{"formula": "Cs4PbCl6", "sg": "R-3c", "case": "under biaxial strain of -1.6% in the (11-20) plane", "observed": "unstrained Cs4PbCl6 (R-3c): optical gap 4.32 eV (polycrystal, optical absorption)", "xc": "HSEsol", "theoretical smallest direct gap [eV]": 5.164}
{"formula": "zinc-blende Si0.5Ge0.5", "sg": "F-43m", "xc": "LAK", "theoretical smallest direct gap [eV]": 2.273}
{"formula": "4H-SiC", "case": "ε_[0001] = -0.5%, uniaxial", "observed": "unstrained SiC (cubic, F-43m): smallest direct gap 6.0 eV (300 K)", "xc": "HSE06@PBE", "theoretical smallest direct gap [eV]": 4.431}
{"formula": "Pb2ZnO3", "sg": "P4mm", "xc": "HSE06@PBE", "theoretical smallest direct gap [eV]": 2.548}
{"formula": "CoSnO3", "sg": "R-3", "xc": "r²SCAN", "theoretical smallest direct gap [eV]": 1.091}
{"formula": "ZnSiN2", "sg": "R3m", "xc": "LDA", "theoretical smallest direct gap [eV]": 0.901}
{"formula": "2H-CuAlO2", "case": "under biaxial strain of +1.2% in the (0001) plane", "xc": "PBEsol+D3(BJ)", "theoretical smallest direct gap [eV]": 2.505}
{"formula": "Hf2GeSiO8", "sg": "Pm", "xc": "GGA-PBEsol", "theoretical smallest direct gap [eV]": 2.562}
{"formula": "GaBNAs", "sg": "P-6m2", "xc": "PBE+D3(BJ)", "theoretical smallest direct gap [eV]": 0.638}
{"formula": "β-tridymite SiO2", "sg": "P6_3/mmc", "case": "under biaxial strain of -1% in the (11-20) plane", "observed": "unstrained SiO2 (P42/mnm): optical gap 8.75 eV (single crystal, 290 K, optical absorption threshold)", "xc": "PBE+D3(BJ)", "theoretical smallest direct gap [eV]": 6.838}
{"formula": "InAlSb2", "sg": "P-4m2", "xc": "PBEsol+D3(BJ)", "theoretical smallest direct gap [eV]": 0.754}
{"formula": "ideal β-cristobalite GeO2", "sg": "Fd-3m", "case": "on the lattice of TiO2", "observed": "unstrained GeO2 (rutile, P42/mnm): optical gap 5.35 eV (direct-allowed transition)", "xc": "HSE", "theoretical smallest direct gap [eV]": 2.596}
{"formula": "t-ZrO2", "case": "ε_[110] = +1%, uniaxial", "observed": "ZrO2 (tetragonal, P42/nmc): smallest direct gap 5.87 eV (film, nanostructure, 5 nm layers in Al2O3 nanolaminate, Al2O3 absorption subtracted, optical transmission and reflection)", "xc": "GW (G₀W₀@PBE)", "theoretical smallest direct gap [eV]": 5.592}
{"formula": "ordered Cd0.25Hg0.75Br2", "sg": "P-42m", "case": "under biaxial strain of -1% in the (001) plane", "xc": "PBE0@PBE", "theoretical smallest direct gap [eV]": 3.361}
{"formula": "Mg3Cd2Zn3O8", "sg": "P3m1", "xc": "GGA-PBE", "theoretical smallest direct gap [eV]": 0.680}
{"formula": "ordered HgSe0.5Te0.5", "sg": "P2", "xc": "GGA-PBEsol", "theoretical smallest direct gap [eV]": 0.496}
{"formula": "WMo3S3Te5", "sg": "Pm", "xc": "LDA", "theoretical smallest direct gap [eV]": 0.951}
{"formula": "MgZn2O3", "sg": "P3m1", "case": "under biaxial strain of +2.4% in the (0001) plane", "observed": "MgZn2O3 (alloy, P63mc): band gap 3.99 eV (film, optical transmission)", "xc": "HSE06@PBE", "theoretical smallest direct gap [eV]": 2.983}
{"formula": "ZrPtSi", "sg": "F-43m", "case": "-1% biaxial strain in the (001) plane", "xc": "GGA-PBE", "theoretical smallest direct gap [eV]": 1.819}
{"formula": "K3TaNb2O9", "sg": "Cm", "xc": "HSE06@PBE", "theoretical smallest direct gap [eV]": 4.268}
{"formula": "Pb3Ti2SnO9", "sg": "Pm", "case": "uniaxial strain ∥ [010]: +1.6%, transverse dimensions constant", "xc": "GGA-PBE", "theoretical smallest direct gap [eV]": 2.018}
{"formula": "LaOH", "sg": "Fddd", "case": "9 GPa", "xc": "GGA-PBE", "theoretical smallest direct gap [eV]": 2.163}
{"formula": "In2AlN3", "sg": "P-3m1", "case": "+2.4% uniaxial strain along [11-20], other dimensions held", "xc": "HSE06@PBE", "theoretical smallest direct gap [eV]": 1.705}
{"formula": "C40 WSi2", "case": "under biaxial strain of -4.5% in the (0001) plane", "xc": "HSE", "theoretical smallest direct gap [eV]": 1.152}
{"formula": "ordered Sn0.75Ge0.25O2", "sg": "Immm", "xc": "HSE06@PBE", "theoretical smallest direct gap [eV]": 2.429}
{"formula": "ScAlO3", "sg": "R3c", "xc": "r²SCAN", "theoretical smallest direct gap [eV]": 5.429}
{"formula": "Zn4STe2Se", "sg": "Pmm2", "xc": "r²SCAN", "theoretical smallest direct gap [eV]": 1.442}
{"formula": "Pb4S3Se", "sg": "R-3m", "case": "-1.5% biaxial strain in the (0001) plane", "xc": "HSE", "theoretical smallest direct gap [eV]": 0.615}
{"formula": "SnZnO2", "case": "2D sheet", "xc": "HSE06@PBE", "theoretical smallest direct gap [eV]": 2.805}
{"formula": "Sn2GeSi3N8", "sg": "Pm", "case": "ε_[001] = -1.2%, uniaxial", "xc": "HSE06@PBE", "theoretical smallest direct gap [eV]": 3.161}
{"formula": "trigonal Te", "sg": "P3_221", "case": "ε_[1-100] = +1%, uniaxial", "observed": "unstrained Te (P3121): band gap 0.33 eV (0 K)", "xc": "r2SCAN+D4", "theoretical smallest direct gap [eV]": 0.398}
{"formula": "CuCo4AlSe8", "sg": "F-43m", "xc": "MS2", "theoretical smallest direct gap [eV]": 1.217}